formula; symmetry; theory; atomic volume [A^3/atom]; observed
In7GaAl2P6As4; C2; r2SCAN meta-GGA; 25.1; -
Si₂CGe; Fmm2; GGA-PBEsol; 16.3; -
ordered CdSe₀.₅Te₀.₅; I4̄2d; GGA-PBEsol; 31.1; -
HfGe; Cmcm; MACE-MPA-0 (machine-learned potential); 18.4; -
Co₂HfSiGe; Cmcm; HSE06 hybrid DFT; 13.5; -
CoCrAs2; Pmn21; GGA-PBEsol; 13.7; -
AgAl; P4/nmm; EAM (force field); 16.8; AgAl (R-3m): volume 17.18 Å³/atom (diffraction)
Mo₁₂Sn₃Pb; Fm3̄; GGA-PBEsol; 16.3; -
La₂MoSTe₄; Pm; rev-vdW-DF2; 28.9; -
HfZrTiPd2Ni2As4; Pm; r2SCAN meta-GGA; 16.5; -
rutile HfO2; P42/mnm; r2SCAN meta-GGA; 12.4; HfO2 (P21/c): volume 11.53 Å³/atom (diffraction)
Zn₃V₂O₈; R3̄m; r2SCAN meta-GGA; 11.0; -
KNa₂Au₃P₂; R3̄m; GGA-PBEsol; 22.7; -
ordered CdAl₁.₅In₀.₅O₄; R3̄m; HSE06 hybrid DFT; 11.2; -
HfIrNi₂Ge₂; P4mm; SevenNet-0 (machine-learned potential); 14.4; -
Co₂Ni₄Al₉; R3; BEEF-vdW; 13.9; -
CuGaSnSiO₆; R3; MACE-MPA-0 (machine-learned potential); 10.6; -
Ac₃La; Pm3̄m; GGA-PBEsol; 39.9; -
La₂Co₂PbGe₃Si₂; C2; MACE-MPA-0 (machine-learned potential); 19.5; -
β-Si3N4; P63/m; MACE-MPA-0 (machine-learned potential); 10.6; volume 10.39 Å³/atom (150 K, diffraction)
LaCO; C2/m; optB88-vdW; 17.3; -
HfZr2Fe; Cmc21; SevenNet-0 (machine-learned potential); 20.0; -
AgCdHgBSe4; I-4; DFT-LDA; 22.6; -
TaPd₂; Fmmm; PET-OMAD-S (machine-learned potential); 15.5; TaPd2 (Immm): volume 15.36 Å³/atom (diffraction)
ordered Ta₃Te₁.₅S₀.₅; Amm2; rev-vdW-DF2; 21.7; -
HfGe₃O₈; P2; r2SCAN meta-GGA; 9.9; -
ordered CaSnSe₁.₅S₀.₅; I4/mmm; HSE06 hybrid DFT; 26.1; -
Nb4Mo8Ir3Rh; Cm; GGA-PBEsol; 15.6; -
YSc₂InN₄; Imma; SevenNet-l3i5 (machine-learned potential); 12.8; -
rock-salt HgTe; Fm-3m; DFT-LDA; 26.3; HgTe (F-43m): volume 33.85 Å³/atom (diffraction)
Sc4Pt2CuCd; C2/m; r²SCAN+SOC; 18.3; -
Ta₃Sn; Pm3̄n; HSE06 hybrid DFT; 18.5; volume 18.36 Å³/atom (diffraction)